Computed values

rVV10 gives CuSeO3 (space group P-1) (remark: not the ground state) a net spin moment of 0.2 μB per atom. Experiment gives CuSeO3 (Pnma) a saturation moment per atom of 0.14 μB (powder, magnetometry).
PBEsol+SOC gives Fe₂Co₃Pt (space group P4mm) a net spin moment of 1.9 μB per atom.
SCAN gives MgNi₂Ga (space group P4/mmm) (keeping the MgPd₂Ga lattice) a net spin moment of 0.1 μB per atom.
HSE06 gives AlCo3Ge2 (space group P6/mmm) (on the lattice of SnCo3Ge2) a net spin moment of 0.2 μB per atom.
rVV10+SOC gives MoTiSe2Te2 (space group P2/m) (on the lattice of HfTiSe2Te2) a net spin moment of 0.3 μB per atom.
PBEsol+SOC gives Fe₆CoNi₂Pd₃ (space group C2/m) a net spin moment of 1.7 μB per atom.
PBEsol gives Ta₂Ti₃C₂N₃ (space group P6̄m2) a net spin moment of 0.0 μB per atom.
PBEsol gives Sr₂Li₂CoO₂S₂ (space group I4/mmm) (uniaxially strained by -0.75% along [001]) a net spin moment of 0.2 μB per atom.
HSE06 predicts that Cd3HgMn2Te6 (space group P3m1) (remark: not the ground state) has a net spin moment of 0.8 μB per atom.
TASK predicts that wolframite NiWO₄ (remark: not the ground state) has a net spin moment of 0.3 μB per atom.
PBEsol predicts that A15 Fe (ε_biax = +2.4% in the (001) plane, all other strains zero) has a net spin moment of 2.1 μB per atom. Measurements on unstrained Fe (Im-3m) find a saturation moment per atom of 2.217 μB.
LDA predicts that Rb2MoCl4Br2 (space group I4/mmm) has a net spin moment of 0.2 μB per atom.
OFR2 gives FePt₂Ni (space group P4/mmm) (-2.25% [001] uniaxial strain, lateral dimensions fixed) a net spin moment of 1.2 μB per atom.
LDA+U predicts that PbCrF₆ (space group R3̄) has a net spin moment of 0.2 μB per atom.
r2SCAN predicts that NdCuSi (space group P6₃/mmc) has a net spin moment of 1.0 μB per atom.
HSE06 gives CrRu₂Sn (space group R3̄m) a net spin moment of 0.0 μB per atom.